A two-dimensional (2D) nanosheet of r-BN (R3m, rhombohedral) (2L) was studied in TPSS, where its computed VBM–CBM gap equals 4.60 eV. As measured, BN (R3m) has an optical gap of 6.15 eV (film, 1 layer, 4 K, deep-UV reflectance contrast).